{"compound": "K2ZnPb", "space_group": "Cmcm", "method": "r²SCAN+rVV10", "magnetic moment [μB per atom]": 0.00}
{"compound": "hexagonal BaCaBO3F", "space_group": "P-62m, No. 189", "method": "r2SCAN", "magnetic moment [μB per atom]": 0.00}
{"compound": "triclinic LiNO3·H2O", "space_group": "P1, No. 1", "method": "vdW-DF3-opt2", "magnetic moment [μB per atom]": 0.00}
{"compound": "Li4Al2Si", "space_group": "R-3m", "method": "r2SCAN", "magnetic moment [μB per atom]": 0.00}
{"compound": "parkerite-type Bi2Rh3S2", "method": "r2SCAN", "magnetic moment [μB per atom]": 0.00}
{"compound": "tetragonal RbCl2F", "space_group": "P4/mmm, No. 123", "method": "r²SCAN+rVV10", "magnetic moment [μB per atom]": 0.00}
{"compound": "cubic InPtNa2", "space_group": "F-43m, No. 216", "method": "PBE", "magnetic moment [μB per atom]": 0.00}
{"compound": "hexagonal Zn3Rh2Y", "space_group": "P6/mmm, No. 191", "method": "r²SCAN+rVV10", "magnetic moment [μB per atom]": 0.00}
{"compound": "tetragonal PtNb3Hf4", "space_group": "P4/mmm, No. 123", "method": "r2SCAN", "magnetic moment [μB per atom]": 0.00}
{"compound": "orthorhombic Ga4Bi2O9", "space_group": "Pbam, No. 55", "method": "r2SCAN", "magnetic moment [μB per atom]": 0.00}
{"compound": "orthorhombic K2O", "space_group": "Pnma, No. 62", "method": "r²SCAN+rVV10", "magnetic moment [μB per atom]": 0.00}
{"compound": "RbKSn4", "space_group": "Cm", "method": "r2SCAN", "magnetic moment [μB per atom]": 0.00}
{"compound": "orthorhombic NbO2Br", "space_group": "Ama2, No. 40", "method": "vdW-DF-cx", "magnetic moment [μB per atom]": 0.00}
{"compound": "orthorhombic SnSr2Se3S", "space_group": "Ama2, No. 40", "method": "r²SCAN+rVV10", "magnetic moment [μB per atom]": 0.00}
{"compound": "Tb2Pd2In", "space_group": "P4/mbm", "method": "r2SCAN", "remark": "4f moments left out", "magnetic moment [μB per atom]": 0.00, "measured": "saturation moment per atom = 3.82 μB (in a saturating field, 2 K, magnetisation up to 14 T along the easy c axis)"}
{"compound": "orthorhombic MgLiI", "space_group": "Cmcm, No. 63", "method": "r²SCAN+rVV10", "magnetic moment [μB per atom]": 0.00}